ThTi2H6 in R-3m, No. 166 by DFT (PBEsol) → computed electronic band gap 0.00 eV
RbHgBr3 in P4/mmm, No. 123 by r2SCAN+rVV10 → formation enthalpy -1.14 eV/atom
Cs2HgSn in Cmcm, No. 63, spin-restricted by r2SCAN meta-GGA → formation enthalpy -0.35 eV/atom
bulk Janus 3R-MoSeS by r2SCAN+D4 → computed electronic band gap 0.98 eV [experiment: MoSeS (P3m1): optical gap = 1.78 eV (film, 1 layer, 0 K, photoluminescence of the neutral exciton)]